Computed values

Q: What does GGA-PBEsol give for LaNi₂In (space group P6₃/mmc)?
A: The formation energy per atom is -0.36 eV per atom.

Q: What does r2SCAN+SOC give for CaHf₂Ir₂ (space group I4/mmm)?
A: The formation energy per atom is -0.83 eV per atom.

Task: estimate the PET-OMat-S (machine-learned potential) result for Ni3Cu4 (space group C2/m).
Answer: formation energy per atom 0.01 eV per atom

Task: estimate the HSE result for VCrCl₄I₂ (space group C2/m) (remark: not the ground state; doubtful: it includes the strain energy of another functional's geometry).
Answer: formation energy per atom -1.29 eV per atom

Q: What does N12 give for Rh₂Co₁₂NiPt (space group I4/mmm) (remark: doubtful: it includes the strain energy of another functional's geometry)?
A: The formation energy per atom is 0.03 eV per atom.

Task: estimate the r²SCAN result for PbAl₂ZrO₆ (space group P3̄m1).
Answer: formation energy per atom -2.73 eV per atom

Task: estimate the r2SCAN-L result for CaZnPb (space group P6₃mc) (remark: doubtful: it includes the strain energy of another functional's geometry).
Answer: formation energy per atom -0.42 eV per atom

Task: estimate the GGA-PBEsol result for In₂Ti₂O₇ (space group C2/m).
Answer: formation energy per atom -2.45 eV per atom

Q: What does r²SCAN give for a sheet of NiNb2S4Se2 (space group C2/m) (1 layer) (remark: doubtful: it includes the strain energy of another functional's geometry)?
A: The formation energy per atom is -0.91 eV per atom.

Task: estimate the LDA result for AgGe₂As₃ (space group Cc) (remark: doubtful: it includes the strain energy of another functional's geometry).
Answer: formation energy per atom 0.07 eV per atom

Task: estimate the SevenNet-l3i5 (machine-learned potential) result for Sc₃SnO (space group P4/mbm) (remark: doubtful).
Answer: formation energy per atom -1.76 eV per atom

Q: What does r2SCAN+SOC give for Hf₄NbMoC₄N₂ (space group C2) (remark: doubtful: it includes the strain energy of another functional's geometry)?
A: The formation energy per atom is -0.96 eV per atom.

Q: What does OFR2 give for NbRhAl₂ (space group P4/mmm) (remark: doubtful: it includes the strain energy of another functional's geometry)?
A: The formation energy per atom is -0.70 eV per atom.

Task: estimate the HSE result for NaLiBeGeSe₄ (space group I4̄).
Answer: formation energy per atom -0.88 eV per atom

Task: estimate the PET-OMat-S (machine-learned potential) result for Ta₅Ti₂C₇ (space group R3̄m).
Answer: formation energy per atom -0.73 eV per atom

Q: What does r²SCAN give for LiAlSe2 (space group I-42d)?
A: The formation energy per atom is -1.27 eV per atom.

Q: What does LAK give for Ba₃WO₆ (space group P2₁/c) (remark: doubtful: it includes the strain energy of another functional's geometry)?
A: The formation energy per atom is -2.96 eV per atom.

Q: What does LDA give for CsRbAg₂S₆ (space group C2) (remark: doubtful: it includes the strain energy of another functional's geometry)?
A: The formation energy per atom is -0.47 eV per atom.

Q: What does rVV10 give for a sheet of NbW2Mo2S10 (space group Cm) (1 layer)?
A: The formation energy per atom is -0.89 eV per atom.

Q: What does r2SCAN+SOC give for Ti2TaRu6Al3 (space group P-3m1) (remark: doubtful: it includes the strain energy of another functional's geometry)?
A: The formation energy per atom is -0.84 eV per atom.

Task: estimate the r²SCAN result for a sheet of ZrV2Te6 (space group C2/m) (1 layer) (remark: doubtful: it includes the strain energy of another functional's geometry).
Answer: formation energy per atom -0.61 eV per atom

Q: What does r²SCAN give for Hf2TiGe2 (space group P4/mbm)?
A: The formation energy per atom is -0.75 eV per atom.

Task: estimate the LDA result for ZrAu₂ (space group I4/mmm) (remark: doubtful: it includes the strain energy of another functional's geometry).
Answer: formation energy per atom -0.67 eV per atom

Q: What does LDA give for Ga7N2P5 (space group I-4m2) (remark: doubtful: it includes the strain energy of another functional's geometry)?
A: The formation energy per atom is -0.35 eV per atom.

Q: What does r2SCAN-L give for MgSnSi₂O₆ (space group R3) (remark: doubtful: it includes the strain energy of another functional's geometry)?
A: The formation energy per atom is -2.39 eV per atom.

Q: What does MS2 give for Hf₂Ta₄Si₃Ge (space group Amm2) (remark: doubtful: it includes the strain energy of another functional's geometry)?
A: The formation energy per atom is -0.55 eV per atom.

Task: estimate the rev-vdW-DF2 result for Hf3CSb (space group Cmcm) (remark: doubtful: it includes the strain energy of another functional's geometry).
Answer: formation energy per atom -0.75 eV per atom

Q: What does r²SCAN give for In₃Al₄P₂As₅ (space group Cm)?
A: The formation energy per atom is -0.53 eV per atom.

Q: What does HSE give for Hf₄SnC₂Se (space group P6̄m2) (remark: doubtful: it includes the strain energy of another functional's geometry)?
A: The formation energy per atom is -1.07 eV per atom.

Q: What does GGA-PBEsol give for LaAg8Zn4 (space group I4/mmm)?
A: The formation energy per atom is -0.16 eV per atom.

Q: What does LDA give for InGa3Al4SbAs7 (space group P1) (remark: doubtful: it includes the strain energy of another functional's geometry)?
A: The formation energy per atom is -0.34 eV per atom.

Q: What does LDA give for PuGa₂ (space group Fd3̄m) (remark: doubtful: it includes the strain energy of another functional's geometry)?
A: The formation energy per atom is -0.46 eV per atom.
As measured, PuGa2 (P6/mmm) has a formation enthalpy of -189.9 kJ/mol (solution calorimetry).